Computed values

Compound & Symmetry & Case & Theory & Remark & Result & experiment \\
\hline
hexagonal KGeSb & P6$_3$mc & - & hybrid DFT (HSE06) & - & theoretical smallest direct gap 0.788 eV; hole mass (harmonic mean over directions) 0.292 m_e & - \\
CuAu-type In$_{0.5}$Ga$_{0.5}$As & - & under uniaxial strain of +2% in the [001] direction & MS2 & - & energy relative to the unstrained cell 2.427 meV/atom; uniaxial stress, positive in tension 1.519 GPa & - \\
epsilon-bismuth sesquioxide & - & biaxially strained by +3% in the (100) plane, cell otherwise fixed & DFT-PBEsol & without LO-TO splitting & highest zone-center phonon frequency 580 cm⁻¹ & - \\
MgIn2HfO6 & R3 & - & AK13 & - & mean electron effective mass 0.43 electron masses & - \\
Cd1 Mg3 S1 Se2 Te1 & Amm2, No. 38 & - & DFT (r2SCAN) & - & mean electron effective mass 0.21 electron masses & - \\
Nb5Sn & Cmmm & - & DFT-PBEsol & - & volume 18.0 Å³ per atom & - \\
orthorhombic iron cobalt boride (FeCoB$_2$) & Imm2 & keeping the FeRuB$_2$ lattice & MACE-MPA-0 (machine-learned potential) & - & lowest optical phonon at the zone centre (negative if imaginary) 174.4 cm⁻¹ & - \\
RbLiMgSe2 & I-4m2 & - & DFT-PBEsol & - & mean electron effective mass 0.22 electron masses & - \\
zircon-type LuPO4 & I41/amd & at 8 GPa & LAK & - & theoretical band gap 7.35 eV & LuPO4 (I41/amd) at ambient pressure: optical gap 8.6 eV (host exciton creation energy) \\
orthorhombic PbCd$_3$Se$_3$Te & Pmm2 & biaxially strained by +1.5% in the (010) plane & hybrid DFT (HSE06) & - & theoretical band gap 1.73 eV & - \\
rhombohedral Bi$_2$Sb$_2$S$_3$Te$_3$ & R$\bar{3}$m & +2.25% shear deformation between [1$\bar{1}$00] and [0001] & r2SCAN+D3(BJ) & - & mean distance to the nearest neighbour 2.894 Å; shortest distance from Te to its first shell of neighbours 2.955 Å; longest distance from Te to its first shell of neighbours 3.145 Å & - \\
orthorhombic AtCl$_3$ & Cmc2$_1$ & +1.8% shear deformation between [100] and [001] & M05 & - & theoretical band gap 3.30 eV & - \\
NbZr2Zn3 & P4/mmm & - & DFT-PBEsol & - & density of states within about 0.2 eV of the Fermi level 0.606 states/eV per atom; Drude plasma energy (mean over directions) 3.946 eV; Drude plasma energy (in the basal plane) 4.386 eV; resistivity times mean free path, ρλ (mean over directions) 13.01 10⁻¹⁶ Ω m²; resistivity times mean free path, ρλ (in the basal plane) 10.79 10⁻¹⁶ Ω m² & - \\
Cd5SSe3Te & R3m & - & PET-OMAD-S (machine-learned potential) & - & volume 28.6 Å³ per atom & - \\
monoclinic Ga$_2$S$_2$Te & Cc & - & DFT-PBEsol & - & static dielectric constant 11.6 & - \\
trigonal Ti$_5$NbC$_3$N$_3$ & P3m1 & - & r2SCAN+SOC & - & volume 10.0 Å³ per atom & - \\
tetragonal zinc scandium tin nitride (ZnSc$_2$SnN$_4$) & I$\bar{4}$ & - & DFT (r2SCAN) & - & lowest optical phonon at the zone centre (negative if imaginary) 156.4 cm⁻¹; mean electronic relative permittivity 6.188; long-wavelength refractive index (mean over directions) 2.488; birefringence (extraordinary less ordinary index) 0.003 & - \\
monoclinic intermetallic Nb$_2$Ta & C2/m & under uniaxial strain of +1% in the [100] direction & rev-vdW-DF2 & - & density of states within about 0.2 eV of the Fermi level 1.448 states/eV per atom; mean Fermi velocity 4.617 10⁵ m/s; energy relative to the unstrained cell 0.772 meV/atom; uniaxial stress, positive in tension 1.169 GPa & - \\
tetragonal intermetallic Ta$_3$W$_5$ & I$\bar{4}$m2 & - & hybrid DFT (HSE06) & - & density of states within about 0.2 eV of the Fermi level 0.440 states/eV per atom & - \\
trigonal GaAl$_3$N$_2$P$_2$ & P3m1 & biaxially strained by +4.5% in the (0001) plane & MACE-MPA-0 (machine-learned potential) & - & energy relative to the unstrained cell 30.09 meV/atom; mean in-plane stress, positive in tension 6.407 GPa & - \\
tetragonal intermetallic TiNiIrSn & I$\bar{4}$m2 & keeping the TiIrRhSn lattice & DFT (r2SCAN) & - & mean distance to the nearest neighbour 2.764 Å; mean distance from the Ni site to its 12 nearest neighbours 2.812 Å & - \\
rhombohedral CsYSeTe & R3m & - & DFT (r2SCAN) & - & volume 36.2 Å³ per atom & - \\
TiCuAl & P63/mmc & - & hybrid DFT (HSE06) & - & theoretical band gap 0.00 eV & - \\
monoclinic magnesium zinc mercury oxide (Mg$_4$ZnHgO$_6$) & C2/m & - & PBEsol+D3(BJ) & - & theoretical band gap 1.28 eV & - \\